First-principles data

At the GFN1-xTB (tight binding) level, ordered NbMoS<sub>1.5</sub>Se<sub>2.5</sub> (P3m1, trigonal) (remark: without LO-TO splitting) shows a highest optical phonon frequency at Γ of 370 1/cm.
According to MACE-MPA-0 (machine-learned potential), the titanium yttrium aluminum oxide TiYAl<sub>2</sub>O<sub>6</sub> (P4/mmm, tetragonal) (remark: without LO-TO splitting) has a highest optical phonon frequency at Γ of 854 1/cm.
According to GGA-PBE, the Ti-Ru-Ir-Al compound TiRuIrAl (P4mm, tetragonal) (+3% uniaxial strain along [001], other dimensions held) (remark: without LO-TO splitting) has a highest optical phonon frequency at Γ of 375 1/cm.
According to RPBE, the titanium niobium chloride TiNbCl<sub>6</sub> (Fm-3m, cubic) (remark: without LO-TO splitting) has a highest optical phonon frequency at Γ of 354 1/cm.
According to PET-OMat-S (machine-learned potential), the Ti-V-W compound TiVW<sub>2</sub> (P2/m, monoclinic) (remark: without LO-TO splitting) has a highest optical phonon frequency at Γ of 264 1/cm.
According to MACE-MPA-0 (machine-learned potential), AgSrLaTeO<sub>6</sub> (F-43m, cubic) (remark: without LO-TO splitting) has a highest optical phonon frequency at Γ of 667 1/cm.
At the MACE-MPA-0 (machine-learned potential) level, LiCrAsCl (P3m1, trigonal) (remark: without LO-TO splitting) shows a highest optical phonon frequency at Γ of 273 1/cm.
At the MACE-MPA-0 (machine-learned potential) level, the lithium barium magnesium silicide Li<sub>4</sub>BaMgSi<sub>2</sub> (Pmm2, orthorhombic) (remark: doubtful: it relaxed to a cell whose proportions differ from the given one's by over 8%; without LO-TO splitting) shows a highest optical phonon frequency at Γ of 426 1/cm.
According to GGA-PBEsol, the titanium oxide TiO<sub>2</sub> (Pnma, orthorhombic) (remark: without LO-TO splitting) has a highest optical phonon frequency at Γ of 1006 1/cm. As measured, TiO2 (P42/mnm) has a highest zone-centre phonon of 828 cm⁻¹ (300 K, polarised Raman).
At the MACE-MPA-0 (machine-learned potential) level, ordered LaGa<sub>0.5</sub>Al<sub>0.5</sub>S<sub>3</sub> (P4/mmm, tetragonal) (remark: without LO-TO splitting) shows a highest optical phonon frequency at Γ of 389 1/cm.
According to PET-OMAD-S (machine-learned potential), Ge4AlInN2 (P-6m2) (remark: without LO-TO splitting) has a highest optical phonon frequency at Γ of 585 1/cm.
At the PET-OMAD-S (machine-learned potential) level, CuAu-ordered GaP<sub>0.5</sub>As<sub>0.5</sub> (remark: without LO-TO splitting) shows a highest optical phonon frequency at Γ of 340 1/cm.
According to PBE+D3(BJ), Nb2WMoS8 (Pmm2) (remark: without LO-TO splitting) has a highest optical phonon frequency at Γ of 420 1/cm.
At the GGA-PBEsol level, TiSiO<sub>4</sub> (Cmcm, orthorhombic) (remark: without LO-TO splitting) shows a highest optical phonon frequency at Γ of 995 1/cm.
According to r²SCAN, BaSrTiSnO<sub>6</sub> (Pmmm, orthorhombic) (at 7.5 GPa) (remark: without LO-TO splitting) has a highest optical phonon frequency at Γ of 819 1/cm.
At the r²SCAN+D4 level, ordered RbBr<sub>0.75</sub>Cl<sub>0.25</sub> (Im-3m, cubic) (remark: without LO-TO splitting) shows a highest optical phonon frequency at Γ of 105 1/cm.